At the SCAN level, orthorhombic Na₂LiS₃ (#38) (under 1.5 GPa pressure) shows a computed energy band gap of 0.83 eV.
At the DFT (LDA) level, K2TaBiO6 (P4/mmm) shows a ΔH_f of -2.22 eV/atom.
At the DFT (LDA) level, Ti2TaNbO8 (Pnc2) (on the lattice of Al2TaNbO8) (remark: doubtful) shows a DOS near E_F (about ±0.4 eV) of 0.515 states/eV per atom.
At the PBE+D3(BJ) level, orthorhombic Cd₃Cu₅ (#25) shows a DOS near E_F (about ±0.2 eV) of 0.324 states/eV per atom.
According to LAK, cubic ordered Ba₀.₅Sr₀.₅RuO₃ (#225) (remark: doubtful: the cells may be in different spin or electronic states, so their differences needn't come from the stated change) has a DOS near E_F (about ±0.2 eV) of 0.266 states/eV per atom, a spin polarisation of the electronic states near the Fermi level of -55.13 % and a maximum atom-resolved spin moment of 1.782 μB.
According to DFT-PBEsol, NiS (Cmc21) has a DOS near E_F (about ±0.4 eV) of 0.981 states/eV per atom.
In the lab, SrCu2Sb2 (P4/nmm) shows a band gap of 0 eV (a metal, no gap). According to PBEsol+D3(BJ), SrCu2Sb2 (P-3m1) has a computed energy band gap of 0.00 eV.
Experiment gives Ta (P-421m) a volume of 18.44 Å³/atom (295 K, diffraction). At the PET-MAD-S 1.6 (machine-learned potential) level, ω-Ta shows an average volume per atom of 18.2 Å3/atom.
When Sb2Te3 (R-3m) is measured, the volume is 31.24 Å³/atom (diffraction). According to PET-OMat-S+D3(BJ) (machine-learned potential), monoclinic Sb₂Te₃ (#12) has an average volume per atom of 31.1 Å3/atom.
According to PET-OMat-S (machine-learned potential), tetragonal ordered Hf₀.₁₂₅Zr₀.₈₇₅N (#139) has an average volume per atom of 12.1 Å3/atom.
According to DFT-r2SCAN, tetragonal NbZr₂SiO₈ (#115) has a computed energy band gap of 0.00 eV.
Experiment gives CsAgO (I4/mmm) a = 10.243, c = 6.168 Å (diffraction). Experiment gives CsAgO (KAgO type, I-4) a density of 5.1 g/cm³ (directly measured density). According to DFT-PBEsol, tetragonal CsAgO (#139) (initial structure: I-4m2) has a mass per unit volume of 5.406 g/cm3, an average nearest-neighbor distance ⟨d_NN⟩ of 2.338 Å, a length of lattice vector a of 10.13 Å, a lattice parameter c of 6.146 Å and a shortest Ag–X distance (X any atom) of 2.035 Å.